First-principles data

With r2SCAN+rVV10, we obtain for 1T-LiTiS2 (space group P-3m1) a ΔHf of -1.65 eV per atom.
With rev-vdW-DF2, we obtain for tsumoite (BiTe) a ΔHf of -0.19 eV per atom. Measurements on it find a formation enthalpy of -34 kJ/mol (298 K, EMF of concentration cells).
Calculations on PtRhO2 (space group R-3m) with r2SCAN meta-GGA yield a ΔHf of -0.71 eV per atom.
Calculations on triclinic InGa3Se6 (space group No. 1) with r2SCAN meta-GGA yield a ΔHf of -0.70 eV per atom.
Calculations on rhombohedral AuSb8Te (space group No. 166) with r2SCAN meta-GGA yield a ΔHf of 0.03 eV per atom.
Calculations on monoclinic LuBi2S4Cl (space group No. 12) with r2SCAN meta-GGA yield a ΔHf of -1.15 eV per atom.
Calculations on ramsdellite TiO2 (space group No. 62) with r2SCAN meta-GGA yield a ΔHf of -3.29 eV per atom. When TiO2 (rutile, P42/mnm) is measured, the formation enthalpy is -218 kcal/mol (298 K).
Calculations on orthorhombic ThRu2SiC (space group No. 63) with r2SCAN meta-GGA yield a ΔHf of -0.68 eV per atom.
With r2SCAN meta-GGA, we obtain for tetragonal LiCaNi2N2 (space group No. 115) a ΔHf of -0.48 eV per atom.
Calculations on LaRh3Be2 (space group P6/mmm) with r2SCAN meta-GGA yield a ΔHf of -0.69 eV per atom.
Calculations on tetragonal BaZnAsH (space group No. 129) with r2SCAN meta-GGA yield a ΔHf of -0.79 eV per atom.
With r2SCAN+rVV10, we obtain for Tl2HfCl6 (space group R-3) a ΔHf of -1.84 eV per atom.